When Bi$_{Sn}$ (3-fold site) in Y$_{3}$Co$_{2}$Sn$_{3}$ [P-1] (on 1 of 12 sublattice sites) is calculated with r²SCAN, the substitution energy E$_{sub}$ is 0.6 eV. When MgSc$_{7}$Rh$_{2}$Ag$_{6}$ [I4mm] is calculated with OFR2, the computed E$_{gap}$ is 0.0 eV. When the (100) surface of BaAgGaGe2 [I-4m2] (9.2 Å film) is calculated with r²SCAN, the computed E$_{gap}$ is 0.0 eV. When the point defect Al_Ni in barium nickelate (BaNiO3) [P63mc] (substituted fraction x = 1/6) is calculated with HSE (remark: doubtful: the cell isn't fully relaxed), the computed max. energy gap near E$_{F}$ is 2.504 eV, the computed E$_{LUMO}$ − E$_{HOMO}$ is 0.657 eV, the total magnetic moment per cell is 1 μ_B and the max. atomic spin moment m$_{s}$ is 0.180 μ_B. We ran r²SCAN on the (100) face of Ti$_{2}$CoIn [C2/m] (6.2 Å thick film) and found that its vacuum work function is 3.1 eV. We ran HSE on Pt$_{V}$ in ZnV$_{2}$O$_{4}$ [Fd-3m] (on 1 of 8 sublattice sites) (remark: not the ground state) and found that its substitution energy E$_{sub}$ is 6.3 eV. When neutral Vac$_{Fe}$ in LaFe$_{4}$Cu$_{3}$O$_{12}$ [Im-3] (40-atom simulation cell, with respect to the elemental phases) is calculated with BEEF-vdW (remark: doubtful: it includes the strain energy of another functional's geometry), the defect formation enthalpy ΔH$_{f}$ is 3.7 eV. When YIr$_{2}$Si$_{2}$ [Cmme] is calculated with LAK, the density of states within about 0.4 eV of the Fermi energy is 0.435 states/eV per atom. When the (11-20) face of RhCo$_{2}$Ni [P3m1] (6.4 Å thick film) is calculated with r²SCAN, the net spin moment is 1.4 μB per atom. We ran GGA-PBEsol on the (100) face of AuAg$_{8}$ [I4/mmm] (4.3 Å thick film) and found that its computed E$_{gap}$ is 0.0 eV. When Te substituting for S (site 1 of 3) in orpiment (As2S3) [P21/c] (1 in 24) is calculated with DD-RSH-CAM, the computed max. energy gap near E$_{F}$ is 2.825 eV and the computed E$_{LUMO}$ − E$_{HOMO}$ is 2.825 eV. Measurements on undoped As2S3 (monoclinic alpha (orpiment), P21/c) find a band gap of 2.7 eV (optical absorption). We ran HSE on rock salt CrN [Fm-3m] (remark: not the ground state) and found that its density of states within about 0.4 eV of the Fermi energy is 0.043 states/eV per atom, its DOS spin polarization near E$_{F}$ is 84.14 % and its max. atomic spin moment m$_{s}$ is 2.680 μ_B. In experiments on CrN (Fm-3m), the ordered moment is 2.4 μB (for Cr, in the orthorhombic phase below the Néel point, by neutron diffraction). We ran GGA-PBEsol on TiNb$_{3}$Ga$_{2}$ [Cmmm] and found that its lattice parameter a is 3.561 Å, its b lattice parameter is 12.99 Å, its unit-cell parameter c is 4.213 Å, its calculated density is 7.942 g cm⁻³, its average nearest-neighbor distance ⟨d$_{NN}$⟩ is 2.757 Å and its closest atom–atom distance is 2.756 Å. When the (10-10) face of LiYCu$_{2}$P$_{2}$ [P-3m1] (10.2 Å thick film) is calculated with optB88-vdW, the vacuum work function is 4.5 eV. When the (100) face of GeSi$_{2}$ [I4$_{1}$/amd] (7.8 Å layer with hydrogen surface passivation) is calculated with r²SCAN, the conduction band minimum below the vacuum level is 3.3 eV. We ran r²SCAN on scheelite ZrGeO$_{4}$ and found that its cell volume per atom is 10 Å³/atom. When ZrGeO4 (I41/a) is measured, the volume is 10.41 Å³/atom (diffraction). We ran HSE on the (11-20) face of AuCoO$_{2}$ [R-3m] (4.3 Å thick film) and found that its max. atomic spin moment m$_{s}$ is 2.898 μ_B. When neutral Vac$_{O}$ in Cs$_{3}$SO$_{4}$F [P-43m] (36-atom simulation cell, with respect to the elemental phases) is calculated with GGA-PBEsol, the defect formation enthalpy ΔH$_{f}$ is 3.2 eV. When Co$_{2}$Pt$_{2}$NiAl$_{5}$ [Amm2] is calculated with GGA-PBEsol, the net spin moment is 0.1 μB per atom. When neutral Vac$_{Ga}$ in Hf$_{3}$GaN [Cmcm] (30-atom supercell) is calculated with r²SCAN, the density of states within about 0.4 eV of the Fermi energy is 0.524 states/eV per atom. When the (11-20) face of Ta$_{3}$VN$_{4}$ [P-6m2] (5.8 Å thick film) is calculated with GGA-PBEsol (remark: doubtful), the E$_{surf}$ is 3.3 J/m2. When Cu$_{Zn}$ in MgHg$_{2}$Zn$_{2}$Se$_{5}$ [I-4m2] (on 1 of 10 sublattice sites) is calculated with GGA-PBEsol (remark: doubtful: the moment doesn't fit the electron count, so bands are partly filled on this k-mesh), the total magnetic moment per cell is 0.569 μ_B and the max. atomic spin moment m$_{s}$ is 0.139 μ_B. We ran r²SCAN on HfPd5Si [Cmmm] and found that its density of states within about 0.4 eV of the Fermi energy is 0.246 states/eV per atom. When Fe$_{B}$ (site 2 of 4) in B$_{3}$Si [Imma] (on 1 of 48 sublattice sites) is calculated with r2SCAN+rVV10, the computed max. energy gap near E$_{F}$ is 0.544 eV and the computed E$_{LUMO}$ − E$_{HOMO}$ is 0.544 eV. Experiment gives undoped B3Si (Imma) a band gap of 2.0 eV (diffuse reflectance).